* Mg2HfGa5 (I4/mmm): r2SCAN+SOC (remark: doubtful: it includes the strain energy of another functional's geometry) formation energy -0.2 eV atom⁻¹
* Pt₅NiGe₃ (Amm2): GGA-PBEsol formation energy -0.4 eV atom⁻¹
* MoWS₃ (Pm): LAK (remark: doubtful: it includes the strain energy of another functional's geometry) formation energy -0.7 eV atom⁻¹
* WMoCr (P3m1): r²SCAN formation energy 0.1 eV atom⁻¹
* RbVN₂ (I4̄2d): vdW-DF-cx formation energy -1.2 eV atom⁻¹
* Rb₂CuAuBr₆ (I4/mmm): TPSS (remark: doubtful: it includes the strain energy of another functional's geometry) formation energy -0.9 eV atom⁻¹
* TiIr₂ (Fd3̄m): GGA-PBEsol formation energy -0.4 eV atom⁻¹
* In₂Se₅ (I4/m): r²SCAN formation energy -0.4 eV atom⁻¹
* RhO2 (Pa-3): mBEEF (remark: doubtful: it includes the strain energy of another functional's geometry) formation energy -0.9 eV atom⁻¹; vs experiment: RhO2 (P42/mnm): formation enthalpy -245 kJ/mol (extrapolated from measurements at 850 to 1,050 K, at 298 K, from a solid-state electrochemical cell's emf)
* Cd₃Zn₃Te₂S₂Se₂ (Cm): r²SCAN formation energy -0.7 eV atom⁻¹
* chalcopyrite AgInS₂: SCAN (remark: doubtful: it includes the strain energy of another functional's geometry) formation energy -0.6 eV atom⁻¹
* BeCd3Te4 (I-42m): r²SCAN formation energy -0.5 eV atom⁻¹